| crystal | space group | system | functional | remark | result | expt. |
|---|---|---|---|---|---|---|
| NiCoSi4 | No. 123 | - | SevenNet-0 (machine-learned potential) | - | cell volume per atom 13.1 A^3/atom | - |
| AlInS3 | No. 194 | - | SevenNet-0 (machine-learned potential) | - | second-order elastic constant C44 32.66 GPa; Hill-averaged Poisson ratio 0.369; polycrystalline P-wave velocity 5.324 km s⁻¹; shear sound speed (polycrystalline) 2.425 km s⁻¹; Debye temperature from elastic constants 293.9 K | - |
| AlGaNi2 | No. 225 | - | PBEsol+SOC | - | mean density of states in a window of roughly ±0.2 eV centred on EF 0.425 states/eV per atom; average band velocity magnitude at EF 7.169 10⁵ m/s | - |
| Co2MgO3 | No. 44 | - | rigid-ion Morse (force field) | not the ground state; without LO-TO splitting | highest-frequency Γ mode without LO–TO splitting 537 cm-1 | - |
| WNbTaC3 | No. 190 | - | DFT (PBE) | - | formation energy from the elements -0.05 eV atom⁻¹ | - |
| HfTaNb2N4 | P3m1 | P3m1 order with 20% unlike pairs | DFT (PBE) | - | cell volume per atom 11.0 A^3/atom | - |
| Fe4O5 | Cmcm | - | DFT (PBEsol) | - | cell volume per atom 9.3 A^3/atom | volume = 9.94 Å³/atom (diffraction) |
| HCoSe2 | No. 63 | - | PET-OMat-S (machine-learned potential) | - | cell volume per atom 16.8 A^3/atom | - |
| InB4As5 | No. 160 | - | GFN1-xTB (tight binding) | - | theoretical VBM–CBM gap 0.00 eV | - |
| Na3Sb | No. 25 | at 1 GPa | LAK | doubtful | mean density of states in a window of roughly ±0.2 eV centred on EF 0.187 states/eV per atom; average band velocity magnitude at EF 7.555 10⁵ m/s | - |
| PI3 | No. 148 | at 4 GPa | r2SCAN+D3(BJ) | doubtful | mean distance to the closest neighbouring atom 2.555 Å; minimum distance from I to its nearest neighbors 2.555 Å; maximum first-shell I–neighbour separation r_max 2.555 Å | - |
| VAlC2 | No. 156 | - | PET-OMAD-S (machine-learned potential) | - | lowest ω_opt(Γ) (< 0 if imaginary) 147.7 cm-1 | - |
| CdCoFeCr | No. 216 | - | PET-OMat-S (machine-learned potential) | - | lowest ω_opt(Γ) (< 0 if imaginary) 120.8 cm-1 | - |
| K2Ca2AsP | P4mm | - | DFT-LDA | - | average electron effective mass 0.29 m_e | - |
| AlZnScO4 | No. 160 | +0.75% biaxial strain in the (0001) plane | rigid-ion Morse (force field) | - | strain energy per atom 1.097 meV per atom; average of the two in-plane principal stresses (tension taken as positive) 2.172 GPa | - |
| Li2SbAsO6 | R-3 | R-3 order with 100% unlike pairs | SevenNet-l3i5 (machine-learned potential) | - | formation energy from the elements -1.62 eV atom⁻¹ | - |
| CSi3 | No. 115 | - | GFN1-xTB (tight binding) | - | cell volume per atom 16.0 A^3/atom | - |
| AlZr2N | No. 194 | - | DFT (PBEsol) | - | mean density of states in a window of roughly ±0.2 eV centred on EF 0.384 states/eV per atom | - |
| BaZrPb2Se7 | Imma | - | SevenNet-l3i5 (machine-learned potential) | - | cell volume per atom 32.0 A^3/atom | - |
| PtCoGe2 | Pmc21 | - | SevenNet-l3i5 (machine-learned potential) | - | lowest ω_opt(Γ) (< 0 if imaginary) 55.78 cm-1 | - |
| Ni | - | - | DFT (PBE) | doubtful | cell volume per atom 10.8 A^3/atom | volume = 10.94 Å³/atom (diffraction) |
| delafossite AgInO2 | R-3m | - | r2SCAN meta-GGA | - | lowest ω_opt(Γ) (< 0 if imaginary) 81.64 cm-1 | - |
| Ba2GaTaO6 | P4/mmm | - | DFT (PBE) | - | lowest ω_opt(Γ) (< 0 if imaginary) 66.86 cm-1 | - |
| Bi3Sb3Se4S2 | No. 156 | at 1.5 GPa | r2SCAN+D3(BJ) | - | mean density of states in a window of roughly ±0.4 eV centred on EF 0.133 states/eV per atom | - |
| Pd2GeSi | No. 11 | - | PBEsol+SOC | - | mean density of states in a window of roughly ±0.2 eV centred on EF 0.287 states/eV per atom | - |
| NbCo3Li2O8 | No. 166 | - | TPSS | - | theoretical VBM–CBM gap 1.01 eV | - |
| GaIn3Se3S | No. 156 | +4.5% shear strain between [1-100] and [0001] | r2SCAN+D3(BJ) | - | strain energy per atom 1.521 meV per atom; shear stress τ 0.344 GPa | - |
| alpha-Ga2O3 | R-3c | - | DFT (PBE) | - | theoretical minimum direct energy gap 3.012 eV | smallest direct gap = 5.3 eV (α (corundum)) |
| RuZrLaKO6 | No. 216 | - | MACE-MPA-0 (machine-learned potential) | - | lowest ω_opt(Γ) (< 0 if imaginary) -184.6 cm-1 | - |
| ZnCdS2 | No. 6 | +1.5% biaxial strain in the (001) plane | DFT (PBEsol) | - | theoretical VBM–CBM gap 1.27 eV | - |
| AlSb | - | -1.6% uniaxial strain along [110] | DFT (PBE) | - | lowest ω_opt(Γ) (< 0 if imaginary) 305.6 cm-1 | - |
| TaFeS2Te2 | No. 187 | - | rev-vdW-DF2 | - | formation energy from the elements -0.26 eV atom⁻¹ | - |